Crystal, Space group, System, experiment, Method, Remark, Result
BC8 germanium, -, -, -, PW91, -, calculated bandgap energy 0.0 eV
HfPtS4, -, "sheet, +1% biaxial strain in its plane", -, RPBE, -, electron affinity (EA) 5.2 eV
PtLi₂, #191, -, -, LDA, doubtful, DOS within ~0.2 eV of E_F 0.232 states/eV per atom
TaSbO₅, #107, under 10 GPa, -, PBE, doubtful, directional harmonic mean hole mass ⟨1/m_h*⟩⁻¹ 1.491 mₑ
NiFe, Pm-3m, -, "NiFe (alloy, Fm-3m): ordered moment 2.6 μB (for Fe, neutron diffuse scattering)", r²SCAN, -, DOS within ~0.2 eV of E_F 1.203 states/eV per atom; avg. Fermi velocity v_F 3.377 10⁵ m/s; spin polarization near E_F -78.32 %; largest single-site spin moment (m_max) 2.985 μB
Al₄Ru₈Nb₃Ti, #166, +1.2% (0001) biaxial strain, -, PBEsol, -, V/N 14 Å^3/atom
AlGaInSb₃, #44, under uniaxial strain of +0.5% in the [001] direction, -, mBJ, -, "calculated direct gap E_g,dir 0.919 eV"
Si8CGe7, C2, -, -, r²SCAN, -, V/N 20 Å^3/atom
Sn₂Co₃Ag₃, #160, -, -, SevenNet-l3i5 (machine-learned potential), -, softest optical mode frequency at q = 0 (negative if unstable) 45.22 cm-1
CdZn3S3Se, P3m1, +3% biaxial strain in the (0001) plane, -, PBEsol, -, lattice parameter a 4.026 Å; c 12.65 Å; density ρ 4.522 g/cm³; mean NN distance 2.384 Å; smallest first-neighbour distance of sulfur 2.322 Å; longest S–X distance (X = first-shell neighbor) 2.526 Å
zinc-blende gallium monophosphide, #216, -, "static permittivity 11.15 (zincblende, 300 K)", PBEsol, -, low-frequency dielectric constant 13
hafnium zirconate, #115, under uniaxial strain of -0.5% in the [001] direction, -, PET-OMAD-S (machine-learned potential), -, V/N 11 Å^3/atom
Ni3Sn2Bi2, C2/m, -, -, LDA, -, V/N 18 Å^3/atom
MoW₂C₂Si, #38, -, -, PET-MAD-S 1.6 (machine-learned potential), -, Voigt–Reuss–Hill shear modulus 88.71 GPa; modulus of elasticity (Hill average) 239.6 GPa
copper difluoride, #61, under uniaxial strain of +0.5% in the [100] direction, "CuF2 (P21/c): ordered moment 0.75 μB (for Cu, at 1.9 K, by neutron diffraction, on a powder)", LDA+U, -, largest single-site spin moment (m_max) 0.775 μB; E_strained − E_unstrained 0.069 meV/atom; σ_uniaxial (tensile > 0) 0.456 GPa
PtMoS₄, #187, lattice fixed to that of MoPtSe₄, -, rVV10, -, DOS within ~0.2 eV of E_F 0.493 states/eV per atom
AgTi, #187, -, AgTi (P4/mmm): volume 17.17 Å³/atom (diffraction), PBEsol, -, V/N 16 Å^3/atom
CdCaAg₄La₂, #123, -, -, MACE-MPA-0 (machine-learned potential), -, ΔE_f -0.3 eV/atom
Ba6GaN5, P63/mcm, -, -, PBE, without LO-TO splitting, highest phonon wavenumber at q = 0 (without LO–TO splitting) 559 cm-1
AISe, #129, -1.5% (001) biaxial strain, "unstrained AgInSe2 (chalcopyrite, I-42d): density 5.8 g/cm³", PBEsol, -, lattice parameter a 3.854 Å; c 11.80 Å; density ρ 7.212 g/cm³; mean NN distance 2.718 Å; smallest first-neighbour distance of indium 2.694 Å; longest In–X distance (X = first-shell neighbor) 3.067 Å
NiPd₃Co₄, #38, -2% (001) biaxial strain, -, PBEsol, doubtful, E_strained − E_unstrained 11.63 meV/atom
Zr₂GeSiO₈, #115, -, -, PBEsol, -, V/N 24 Å^3/atom
CdGeS₂, #140, under uniaxial strain of +2.25% in the [001] direction, -, LDA, -, density of states at the Fermi level 0.366 states/eV per atom
NaCuH2Se2, C2, -, -, r²SCAN, doubtful: it relaxed to a cell whose proportions differ from the given one's by over 8%; without LO-TO splitting, highest phonon wavenumber at q = 0 (without LO–TO splitting) 2284 cm-1
ScRbO₂, #194, -4.5% (0001) biaxial strain, unstrained ScRbO2 (P63/mmc): volume 14.63 Å³/atom (diffraction), PBE, -, V/N 14 Å^3/atom
Ca2BiTaO6, I4/m, -, -, LDA, -, ΔE_f -2.8 eV/atom
Ge5HfN8, I-4, -, -, PET-OMat-S (machine-learned potential), -, ΔE_f -0.2 eV/atom
Sn₃GeO₈, #65, under uniaxial strain of +1% in the [010] direction, -, PET-OMAD-S (machine-learned potential), -, E_strained − E_unstrained 1.263 meV/atom; σ_uniaxial (tensile > 0) 3.465 GPa
Mn₂BiTiO₆, #146, -, -, WC, -, magnetic moment 0.1 μ_B/atom
Nb₂HfGeO₈, #8, -, -, PBE, doubtful, average electron effective mass 0.97 mₑ
PbTiCa₂O₆, #123, -, -, LDA, doubtful, directional harmonic mean hole mass ⟨1/m_h*⟩⁻¹ 0.519 mₑ
Ga₂BaH₂, #164, under uniaxial strain of -1.5% in the [0001] direction, unstrained Ga2BaH2 (P-3m1): volume 17.40 Å³/atom (diffraction), PBEsol, -, V/N 17 Å^3/atom